DFT results

Formula, Symmetry, System, experiment, Theory, Remark, Highest zone-center phonon [cm-1]
MnCo2Ge, Fm-3m, -, -, PET-OMat-S (machine-learned potential), without LO-TO splitting, 265
In2Ga3AlP6, Cm, -, -, PET-MAD-S 1.6 (machine-learned potential), without LO-TO splitting, 435
Zn4Si3GeN8, P1, -, -, SevenNet-0+D3(BJ) (machine-learned potential), without LO-TO splitting, 891
Ni2AuSn, Fm-3m, -, -, DFT-PBEsol, without LO-TO splitting, 199
LuNbO4, P-4m2, -, -, DFT-PBE, without LO-TO splitting, 622
NaLiTa2S6, Cmmm, -, -, MACE-MPA-0 (machine-learned potential), without LO-TO splitting, 402
SnS2, -, ultrathin sheet, -, PBE+D3(BJ), without LO-TO splitting, 354
MgSnN2, P3m1, -, -, PBE+D3(BJ), without LO-TO splitting, 653
Rb2K2PCl, R-3m, -, -, PET-OMat-S (machine-learned potential), without LO-TO splitting, 213
L10 PtNi, -, P = 16 GPa, -, DFT-PBEsol, without LO-TO splitting, 295
MgZn3O4, P3m1, -2% (0001) biaxial strain, -, DFT-PBEsol, without LO-TO splitting, 609
Cs2PdBr6, Fm-3m, lattice parameters set to Cs2PdI6 values, "unstrained Cs2PdBr6 (Fm-3m): highest zone-centre phonon 255 cm⁻¹ (powder, far-infrared ATR peak)", PET-MAD-S 1.6+D3(BJ) (machine-learned potential), without LO-TO splitting, 254
cubic SrF2, Fm-3m, -, "highest zone-centre phonon 383 cm⁻¹ (fluorite, 300 K)", SevenNet-0 (machine-learned potential), without LO-TO splitting, 273
1T-NbTe2, P-3m1, +2.25% shear strain between [1-100] and [0001], "unstrained NbTe2 (monoclinic distorted 1T, C2/m): highest zone-centre phonon 254.1 cm⁻¹ (Raman spectroscopy)", optB88-vdW, without LO-TO splitting, 245
antifluorite Mg2Pb, -, "uniaxially strained by +2% along [110], zero transverse strain", -, EAM (force field), without LO-TO splitting, 152
GaAlPAs, Pmm2, "-2.4% uniaxial strain along [010], other dimensions held", -, DFT-PBEsol, without LO-TO splitting, 439